3R graphite (C) by DFT (LDA) -> mean atomic volume 8.6 A^3/atom; vs expt.: volume 8.74 Å³/atom (diffraction)
Cr2Br5Cl, sheet by SevenNet-l3i5 (machine-learned potential) (remark: doubtful: the cell and its end members may not have kept one structure) -> alloy formation energy referenced to the corresponding CrCl₃ and CrBr₃ sheets 4.993 meV/atom
GaAlS3 (space group C2/m), (001) surface, 13.8 Å film by HSE06@PBE -> calculated min. direct gap 2.444 eV
Ge2 Si4 V1 W2(010) slab (space group No. 69), film 4.0 angstroms in thickness by PET-MAD-S 1.6 (machine-learned potential) -> surface energy γ 1.76 J/m2
Cd4HgTe5 (space group Imm2) by Stillinger-Weber (force field) (remark: without LO-TO splitting) -> highest phonon wavenumber at q = 0 (without LO–TO splitting) 202 1/cm
Pd1 S3 Se3 Ta2, Se-site P (site 1 of 3) in a sheet, 1 out of 9 by DFT (LDA) -> near-Fermi-level density of states (DOS, window half-width ≈ 0.4 eV) 0.208 states/eV per atom
Al1 Ba1 H1 Si1 (space group No. 156), Al-site Sn, +0.5% biaxial strain in the (0001) plane (indexed on the ordered cell), 1 in 9 by PET-OMAD-S (machine-learned potential) -> energy of substitution 0.51 eV
ordered Sc₀.₆₂₅Al₀.₃₇₅N (space group No. 12), neutral vacancy on the Al sublattice (site 2 of 2), calculated in a cell of 32 atoms by DFT-PBEsol (remark: doubtful: the moment doesn't fit the electron count, so bands are partly filled on this k-mesh) -> net spin magnetization integrated over the cell 0.613 μ_B, largest local magnetic moment (spin contribution) 0.067 μ_B
Al1 Ga1 In1 O6 Sc1 (space group No. 8) by DFT-PBE -> effective mass of electrons 0.34 mₑ
Hf1 S1 Se1 (space group No. 10), freestanding sheet, 4-layer-thick film by HSE06@PBE -> E_vac − E_CBM 4.94 eV
Cd2 Mg1 S2 Se1(112̄0) slab (space group No. 156), film 4.2 angstroms in thickness by HSE06@PBE -> calculated min. direct gap 3.302 eV
Hf1 S2 Ta1 Te2 (space group No. 10), freestanding sheet, 1 monolayer by DFT (LDA) -> WF 4.87 eV
Cd1 O6 Zn5 (space group No. 156), neutral vacancy on the O sublattice (site 6 of 6), 36-atom cell, chemical potentials of the pure elements by optB88-vdW (remark: doubtful: it includes the strain energy of another functional's geometry) -> E_form 4.87 eV
Cu2 Ge2 Sr1 (space group No. 139), neutral vacancy on the Cu sublattice, 25-atom cell, chemical potentials of the pure elements by PET-OMAD-S (machine-learned potential) -> E_form 0.85 eV
SiC (space group Cm), (010) surface, 5.6 Å film by DFT-PBE -> near-Fermi-level density of states (DOS, window half-width ≈ 0.2 eV) 0.259 states/eV per atom
Ge1 Se1 Sn4 Te4 (space group No. 8), neutral Ge self-interstitial, 30-atom cell, chemical potentials of the pure elements by DFT-PBEsol (remark: doubtful) -> E_form 1.98 eV
Bi5 Sb1 Te9 (space group No. 8), freestanding sheet, 2-layer-thick film by HSE06@PBE -> VBM depth below vacuum 5.00 eV
LuAlO3 (space group R3c) by PBE+D3(BJ) -> calculated band gap Eg 5.40 eV
Hf2Zr3NbN6 (space group P2/m), neutral N vacancy (next to 2 Hf, 2 Nb and 2 Zr), 24-atom cell, from the pure elements by DFT-r2SCAN -> E_form 2.96 eV
TaWN2 (space group P3m1), (11-20) surface, 6.1 Å film by DFT-r2SCAN -> E_vac − E_CBM 3.80 eV
Mo1 P1(112̄0) slab (space group No. 187), film 9.7 angstroms in thickness by PW91 -> near-Fermi-level density of states (DOS, window half-width ≈ 0.2 eV) 0.905 states/eV per atom
A15 V3Si (space group Pm-3n) by DFT-r2SCAN -> formation energy from the elements -0.50 eV atom⁻¹; vs expt.: formation enthalpy -150.62 kJ/mol (298 K)
Al2 Cu1 Mg1, (001)-oriented film, thickness ≈ 11 Å, Ga substituted for the outermost Al by DFT-PBEsol -> WF 4.48 eV
ordered Mg₀.₅Zn₀.₅Se(101̄0) slab (space group No. 166), film 6.6 angstroms in thickness by revPBE+D3(BJ) (remark: doubtful: it includes the strain energy of another functional's geometry) -> surface energy γ 0.97 J/m2
MgZnSnGeO6 (space group R3) by MACE-MPA-0 (machine-learned potential) -> elastic constant C44 51.62 GPa, highest zone-center phonon frequency of the computed cell 616.9 1/cm, mixing enthalpy with respect to R3 MgZnGe₂O₆ and R3 MgZnSn₂O₆ 19.32 meV/atom, isotropic Poisson ratio (VRH) 0.306, speed of sound (longitudinal, polycrystalline) 6.571 km s⁻¹, vt (polycrystal) 3.473 km s⁻¹
Mo2 Nb1 W2(010) slab (space group No. 42), film 6.7 angstroms in thickness by DFT-PBEsol -> surface energy γ 3.30 J/m2
Ge3 Si2 Sn1(100) slab (space group No. 119), 4.0 Å layer with hydrogen surface passivation by DFT-PBE -> E_vac − E_CBM 3.28 eV
ordered Na₀.₅Li₀.₅Pt₂ (space group No. 216) by DFT-PBE (remark: doubtful) -> near-Fermi-level density of states (DOS, window half-width ≈ 0.4 eV) 0.408 states/eV per atom
MgCd2Zn2Te5 (space group R3m), (11-20) surface, 4.5 Å film by DFT-PBEsol -> calculated min. direct gap 2.285 eV
MnNiP2S6 (space group C2), neutral Mn-on-P antisite, 30-atom cell by DFT (LDA) -> net spin magnetization integrated over the cell 11 μ_B, largest local magnetic moment (spin contribution) 4.271 μ_B
Cu2 O3 Sr1(100) slab (space group No. 59), film 7.9 angstroms in thickness by AM05 -> E_vac − E_CBM 3.96 eV
beta-PbO (space group No. 57), freestanding sheet, 1 monolayer by r2SCAN+D3(BJ) -> effective mass of electrons 0.41 mₑ